[PBEsol] K2AuCuTe2 (C2/m): volume = 35 Å³/atom
[r2SCAN+rVV10] La6Mn2InGaS14 (P3), spins alternating (0001) planes: maximum site-projected spin moment = 4.354 μB, energy difference ΔE with respect to the ferromagnetically initialised state = -88.94 meV per Mn atom
[PBEsol] RuRhCo2Al4 (I4/mmm): lowest zone-center optical phonon frequency (negative if imaginary) = 178.4 cm⁻¹
[rVV10] beta-InSe (P63/mmc), -2% uniaxial strain along [0001] (remark: without LO-TO splitting): highest phonon wavenumber at q = 0 (without LO–TO splitting) = 212 cm⁻¹ [lab value: unstrained InSe (P63/mmc): highest zone-centre phonon 227 cm⁻¹ (micro-Raman at room temperature)]
[LDA+SOC] Kr (Fm3̄m, cubic) (remark: doubtful: the result may owe much to the strain of another method's geometry): CBM effective mass = 0.52 m_0 [lab value: Kr (solid, Fm-3m): electron mass 0.5 m_e (from Wannier series of methyl iodide impurity, impurity absorption spectra)]
[r²SCAN] CuSn₂As₃ (Cc, monoclinic), [100], [010] shear strain component = +3%: strain-induced change in total energy = 2.526 meV atom⁻¹, shearing stress (τ) = 1.052 GPa
[MACE-MPA-0 (machine-learned potential)] In₅B₂P₅As₂ (Imm2, orthorhombic): volume = 23 Å³/atom
[SevenNet-l3i5 (machine-learned potential)] Ta₃TiRh₄Cu₁₆ (P4̄3m, cubic): volume = 13 Å³/atom
[PET-OMAD-S (machine-learned potential)] VRh₈ (I4/mmm, tetragonal): Voigt–Reuss–Hill shear modulus = 165.4 GPa, VRH Young's modulus = 412.8 GPa, elastic constant C11 = 511.7 GPa, elastic constant C12 = 112.3 GPa, elastic constant C13 = 193.9 GPa, elastic constant C33 = 431.0 GPa
[SevenNet-0 (machine-learned potential)] BaNiSe₂O₈ (R3̄, rhombohedral): volume = 14 Å³/atom
[rev-vdW-DF2] ZrSeTe (P6₃mc, hexagonal): power reflection coefficient at 589 nm = 28.97 %, refractive index n (λ = 589 nm) = 2.271, 589 nm extinction coefficient = 1.446, refractive index n (λ = 193 nm) = 1.757, 193 nm extinction coefficient = 1.703
[SCAN+rVV10] Cs₂GeClBr₃ (Immm, orthorhombic), (001) biaxial strain, ε = -1%: volume = 36 Å³/atom